First-principles data

tetragonal perovskite CaMnO3
functional: r²SCAN
volume per atom: 10.2 Å³ per atom

cubic ScCo4Ni (F-43m, #216)
functional: r²SCAN
volume per atom: 12.5 Å³ per atom

gamma-ZrH
functional: r²SCAN
volume per atom: 13.1 Å³ per atom
experimental value: volume = 13.01 Å³/atom (diffraction)

orthorhombic Hf2Sn2Se5S (Pmn21, #31)
functional: r²SCAN
volume per atom: 27.7 Å³ per atom